Simulation summary

Formula  Space group  Case  Theory  Result  experimental value
N7NbTi4Zr2  R-3m  -  PBE  volume per atom 10.5 Å³/atom  -
RbNaFeO2  C2/c  -  r2SCAN  net spin moment 0.00 μB per atom  -
K2NbO6Ta  P4/mmm  (001)-plane biaxial strain: +2%  PBE  computed E_gap 1.54 eV  unstrained KTa0.5Nb0.5O3 (alloy): band gap 3.6 eV
alpha-GeTe  R3m  at 3 GPa  LDA  volume per atom 25.1 Å³/atom  GeTe (Fm-3m) at ambient pressure: volume 27.16 Å³/atom (diffraction)
ReVS2Se2  P3m1  -  PBEsol  computed E_gap 0.00 eV  -
diamond (carbon)  -  -  r2SCAN  direction-averaged hole mass mh (harmonic mean) 0.321 m_0  hole mass 0.75 m_e (diamond, 298 K)
Ag2Ga  P-62m  -  LDA  volume per atom 15.9 Å³/atom  -
TiMoSi4  F222  -  PBEsol  cell parameter a 4.653 angstrom; b lattice parameter 8.185 angstrom; c-axis lattice parameter 8.519 angstrom; ρ 5.244 g cm⁻³; nearest-neighbor distance averaged over all atoms 2.503 angstrom  -
kotoite (B2Mg3O6)  -  -  MACE-MPA-0 (machine-learned potential)  E_f -2.80 eV atom⁻¹  -
rock-salt HfN  Fm-3m  at 1.5 GPa  LDA  average DOS within approximately ±0.2 eV of the Fermi level 0.290 states/eV per atom; average Fermi velocity 11.35 10⁵ m/s; directionally averaged bare plasma frequency 9.538 eV; ρ0λ averaged over transport directions 6.374 10⁻¹⁶ Ω m²  HfN (Fm-3m): plasma energy 8.09 eV (film, 295 K, Drude-Lorentz fit to published optical spectra)
BGaN3Sc  P3m1  fixed GaAlBN3 cell  PBEsol  computed E_gap 2.42 eV  -
MoSe3Te5W3  Pm  under uniaxial strain of +1.6% in the [010] direction, other dimensions fixed  LDA  average DOS within approximately ±0.4 eV of the Fermi level 0.288 states/eV per atom  -